Calculated properties

crystal & space group & case & measured & theory & remark & result \\
\hline
hexagonal Al1 B8 Ta3 & P6/mmm & - & - & r2SCAN, with independent particles & - & film extinction coefficient at 365 nm 2.72; thin-film refractive index (n) at λ = 365 nm 2.41 \\
Li2RuO3 & C2/m & - & Li2RuO3 (monoclinic dimerized honeycomb (valence bond crystal), P21/m): band gap 0.11 eV (single crystal, 300 K, infrared reflectance with Tauc-Lorentz fit) & r2SCAN & - & calculated VBM–CBM gap 0.00 eV \\
tetragonal Ag2 B1 Ga1 S4 & I-4 & - & - & r2SCAN & - & lattice contribution to the thermal conductivity at 300 K, maximized over direction (Boltzmann equation, r2SCAN functional) 1.04 W m⁻¹ K⁻¹ \\
rhombohedral Al1 Au6 Mg8 & R-3 & (10-10) facet & - & r2SCAN & - & electron work function 4.00 eV \\
orthorhombic Mg1 O4 Pt1 Zn1 & Imma & (101) facet & - & r2SCAN & - & surface energy per unit area 1.38 J/m² \\
tetragonal Hg1 Mg2 Te4 Zn1 & I-42m & - & - & r2SCAN+rVV10 & - & total magnetic moment per atom 0.00 μB per atom \\
monoclinic chromium(II,III) fluoride & C2/c & - & - & HSE06 & - & calculated VBM–CBM gap 2.57 eV \\
monoclinic CdS$_{2}$O$_{3}$·2H$_{2}$O & P2$_{1}$/c & - & - & r2SCAN+D4 & - & elastic shear modulus 13 GPa; Young's modulus 35 GPa \\
monoclinic Gd2 Mo1 O6 & C2/c & - & - & r2SCAN, with HSE06's ε∞ & - & static dielectric constant ε$_{0}$ 17.9 \\
orthorhombic Ba1 Ge1 Pd3 & Imma & - & - & isotropic Eliashberg theory in r2SCAN & - & isotropic Eliashberg T$_{c}$ 0.3 K \\
rhombohedral Au1 Cd2 Cs1 & R3m & - & - & vdW-DF3-opt2 & - & density ρ 6.89 g cm⁻³; energy relative to the most stable decomposition products 17 meV per atom; Fermi-level density of states 0.43 per eV per atom \\
stibioclaudetite (SbAsO3) & P21/c & - & - & HSE06+D3 & - & enthalpy of formation -1.26 eV/atom \\
rhombohedral Cu3 Pt2 & R-3m & - & - & r2SCAN & - & a* minus b* in the CIE L*a*b* colour space -6.6 \\
tetragonal Bi1 Sc1 Se1 & P4/nmm & - & - & r2SCAN & - & incompressibility 53 GPa \\
tetragonal Mo7 Nb1 & P4/mmm & - & - & r2SCAN & - & calculated VBM–CBM gap 0.00 eV \\
tetragonal Hf1 N4 Y4 & I4/m & - & - & r2SCAN & - & incompressibility 143 GPa \\
Li2CdTiO4 & I-42m & - & - & r2SCANh & without LO-TO splitting & highest phonon wavenumber at q = 0 (without LO–TO splitting) 754 1/cm \\
orthorhombic La1 Si2 Tc2 & Imma & - & - & r2SCAN & - & unscreened plasma frequency ω$_{p}$ from the r²SCAN functional 2.63 eV; r2SCAN resistivity of a square wire of width 8 nm at 300 K 47.9 μΩ-cm; phonon contribution to the resistivity at 77 K (Ziman formula, r2SCAN meta-GGA) 5.41 μΩ-cm; electron transport lifetime τ$_{tr}$ at 300 K (Drude model, r2SCAN) 14.8 fs; relative temperature coefficient of the electron-phonon resistivity, d(ln ρ)/dT, at 300 K 0.387 % per K; resistivity anisotropy ρ$_{max}$/ρ$_{min}$ (r2SCAN) 6.57 \\
orthorhombic perovskite NdRhO$_{3}$ & - & - & - & r2SCAN & - & density ρ 8.05 g cm⁻³; energy relative to the most stable decomposition products -66 meV per atom \\
orthorhombic O20 Sn7 Ti3 & Cmmm & - & - & r2SCAN & - & r2SCAN phonon thermal conductivity in the a direction at 300 K from Boltzmann transport theory 15.37 W m⁻¹ K⁻¹; κ$_{lat}$,b (300 K, BTE, r2SCAN) 14.57 W m⁻¹ K⁻¹; lattice contribution to the c-axis thermal conductivity at 300 K from Boltzmann transport theory at the r2SCAN level 18.60 W m⁻¹ K⁻¹; phonon mean free path at 50% cumulative lattice thermal conductivity at 300 K (BTE, r2SCAN) 58.1 nm; directionally averaged lattice thermal conductivity κ$_{l}$ at 300 K for a monoisotopic composition (Peierls–Boltzmann equation, r2SCAN) 16.55 W m⁻¹ K⁻¹; Γ$_{4ph}$/Γ$_{total}$ of heat-carrying phonons at 300 K (r2SCAN, BTE) 4.1 % \\
rhombohedral Al3 Hf2 Ni1 & R-3m & - & - & a calculation of the electrons' pair interaction (RPA screening on LDA's bands, with Morel-Anderson retardation) & - & renormalised Coulomb pseudopotential (phonon energy 25 meV) 0.11 \\
gamma-indium monoselenide & - & (11-20) facet & - & r2SCAN+rVV10 & - & surface energy per unit area 0.76 J/m² \\
zircon-type yttrium chromate(V) & - & (310) facet & - & r2SCAN & - & electron work function 5.20 eV \\
La3BeCrS7 & P63 & - & - & r2SCAN & - & enthalpy of formation -1.98 eV/atom \\
orthorhombic Cd1 Cs1 La1 Te3 & Cmcm & - & - & Boltzmann equation in r2SCAN+rVV10 & - & r2SCAN BTE coherent share of κ$_{lat}$ at 300 K 8.70 %; κ$_{L}$,max/κ$_{L}$,min (r2SCAN+vdW, 300 K) 3.55; smallest principal value of the lattice thermal conductivity tensor at 300 K from r²SCAN with van der Waals interactions 0.38 W m⁻¹ K⁻¹; mode-averaged phonon linewidth normalized by frequency at 300 K in r2SCAN with van der Waals corrections 2.5 %; directionally averaged lattice thermal conductivity κ$_{L}$ at 300 K from the r2SCAN phonon BTE 0.86 W m⁻¹ K⁻¹ \\
monoclinic Hf3 N1 Zr1 & Pm & - & - & r2SCAN & - & elastic shear modulus 80 GPa; Young's modulus 200 GPa \\
monoclinic Be1 Cu1 Ga1 Se3 & Cm & - & - & r2SCAN's bands fitted to HSE06's (with spin-orbit coupling) & - & HSE06 band gap of the underlying bands, including spin–orbit coupling 1.78 eV \\
hexagonal Co13 Pt3 & P-6m2 & - & - & PBEsol & - & elastic shear modulus 111 GPa; Young's modulus 290 GPa \\
tetragonal Ag1 Ge1 In1 S4 & I-4 & (114) facet & - & r2SCAN+rVV10 & - & surface energy per unit area 0.70 J/m² \\
cubic K2LiAlF6 & Fm-3m & - & - & Boltzmann equation in r2SCAN & - & r2SCAN BTE coherent share of κ$_{lat}$ at 300 K 16.89 %; κ$_{L}$,max/κ$_{L}$,min at 300 K (r2SCAN, BTE) 1.00; minimum over directions of the lattice thermal conductivity κ$_{l}$ at 300 K from r2SCAN Boltzmann transport 2.70 W m⁻¹ K⁻¹; r2SCAN BTE mode-averaged phonon linewidth normalized by frequency at 300 K 5.45 %; average lattice thermal conductivity at 300 K (r2SCAN) 2.7 W m⁻¹ K⁻¹ \\
cubic Pd7 Zn1 & Fm-3m & - & - & r2SCAN & - & mean atomic volume 14.7 Å3/atom \\
ZnAlSbTe & R3m & start: r²SCAN & - & G0W0 from r2SCAN & - & minimum direct band gap E$_{g}$ (G0W0 on r2SCAN) 2.29 eV; offset of the smallest direct gap above the band gap in G0W0 starting from r2SCAN 0.00 eV \\